Computed values

## zinc-blende ZnSe (F-43m)
PBE0 results
V/N: 23 A^3/atom
expt.: volume 22.76 Å³/atom (diffraction)

## Ba2InSe5Y (Cmc21)
DFT (r2SCAN) results
calculated minimum direct band gap: 1.62 eV
expt.: band gap 2.31 eV (powder, diffuse reflectance)

## FeSb2O4 (P42/mbc)
DFT-PBEsol results
calculated band gap: 0.0 eV

## bismuthinite (bismuth sulfide) (Pnma)
vdW-DF3-opt2 results
second-order elastic constant C33: 69.1 GPa
second-order elastic constant C44: 33.0 GPa
second-order elastic constant C66: 10.0 GPa

## Zn2MoO4(TeO3) (P21)
DFT (r2SCAN) results
enthalpy of formation: -1.7 eV atom⁻¹

## titanium tin carbide MAX phase (P63/mmc)
hybrid DFT (HSE06) results
second-order elastic constant C33: 287 GPa
second-order elastic constant C44: 103 GPa
second-order elastic constant C66: 98.9 GPa

## montebrasite (AlHLiO5P)
DFT (LDA) results
remark: of the electrons alone, at long wavelengths
RI: 1.68
optical anisotropy Δn: 0.0354
expt.: refractive index 1.629 (at 589 nm, middle principal value)

## hexagonal WC (P-6m2)
hybrid DFT (HSE06) results
lattice parameter a: 2.896 Å
c-axis lattice parameter: 2.825 Å
expt.: a = 2.906, c = 2.838 Å (300 K, diffraction)

## osmium (P63/mmc)
r²SCAN+D4 results
bulk modulus: 437 GPa
expt.: bulk modulus 373 GPa (hcp, 298 K, annealed)

## Sb2O3 (Fd-3m)
hybrid DFT (HSE06) results
lattice parameter a: 11.491 Å
expt.: a = 11.14 Å (senarmontite)

## orthorhombic potassium sulfate
revPBE results
lattice parameter a: 7.818 Å
lattice parameter b: 6.013 Å
c-axis lattice parameter: 10.596 Å
expt.: a = 5.77 Å (oP28, on the paper's own axes)

## 1T-platinum disulfide (P-3m1), r2SCAN+rVV10 optimized structure
evGW0 results
calculated minimum direct band gap: 1.54 eV